DFT results

When Nb3Ir (Pm-3n) is calculated with revPBE, the density of states within about 0.2 eV of the Fermi energy is 0.660 states/eV per atom.
When zinc blende cadmium sulphide (F-43m) is calculated with PET-OMAD-S (machine-learned potential), the V/N is 24.7 Å3/atom. Experiment gives it a volume of 24.81 Å³/atom (diffraction).
We ran PET-MAD-S 1.6 (machine-learned potential) on tetragonal calcium zinc nitride (Ca2ZnN2) (I4/mmm) (+1.6% biaxial strain in the (001) plane) and found that its E(ε) − E(0) is 4.179 meV/atom and its mean biaxial stress (tension positive) is 2.525 GPa.
When rhombohedral potassium niobium oxide (-0.5% uniaxial strain along [0001]) is calculated with GGA-PBE, the E(ε) − E(0) is 0.288 meV/atom and the uniaxial normal stress (compression negative) is -0.975 GPa.
When Ta2NbRu3 (P4/mmm) is calculated with GGA-PBEsol, the density of states within about 0.2 eV of the Fermi energy is 0.742 states/eV per atom, the Voigt–Reuss–Hill shear modulus is 81.23 GPa, the aggregate Young's modulus Y (VRH) is 219.6 GPa, the C11 is 383.9 GPa, the C12 is 150.8 GPa and the C13 is 199.7 GPa.
When face-centered cubic barium metal is calculated with AM05, the V/N is 51.3 Å3/atom. In experiments on Ba (Im-3m), the volume is 63.44 Å³/atom (300 K, diffraction).
When rock-salt PbSe (Fm-3m) (-2.4% biaxial strain in the (001) plane) is calculated with GGA-PBE (remark: doubtful: so small a gap may close between the k-points), the computed energy band gap is 0.06 eV. Experimentally, unstrained PbSe (Fm-3m) has a band gap of 0.27 eV (approximate).
When delafossite cuprous aluminate (R-3m) (-3% biaxial strain in the (0001) plane) is calculated with DFT-LDA, the computed energy band gap is 1.96 eV.
We ran r²SCAN on TaVN (P3m1) (on the lattice of TaNbN) and found that its density of states within about 0.2 eV of the Fermi energy is 0.539 states/eV per atom, its mean magnitude of the group velocity on the Fermi surface is 4.237 10⁵ m/s, its direction-averaged ω_p is 4.646 eV, its intraband plasma frequency ω_p (E ∥ ab) is 4.557 eV, its c-axis Drude plasma frequency is 4.819 eV and its direction-averaged ρλ is 11.12 10⁻¹⁶ Ω m².
When half-Heusler ScAuSn (F-43m) is calculated with PET-MAD-S 1.6 (machine-learned potential), the V/N is 22.5 Å3/atom. Experimentally, it has a volume of 22.04 Å³/atom (diffraction).
When rhombohedral LAO (at 12 GPa) is calculated with GGA-PBEsol, the V/N is 10.2 Å3/atom. Measurements on LaAlO3 (R-3c) at ambient pressure find a volume of 11.05 Å³/atom (diffraction).
When rock-salt HfC (Fm-3m) (-3% uniaxial strain along [001]) is calculated with GGA-PBEsol, the density of states within about 0.2 eV of the Fermi energy is 0.138 states/eV per atom, the direction-averaged ω_p is 3.579 eV, the intraband plasma frequency ω_p (E ∥ ab) is 3.600 eV, the c-axis Drude plasma frequency is 3.536 eV, the direction-averaged ρλ is 27.60 10⁻¹⁶ Ω m² and the bulk resistivity × MFP, basal plane is 27.01 10⁻¹⁶ Ω m².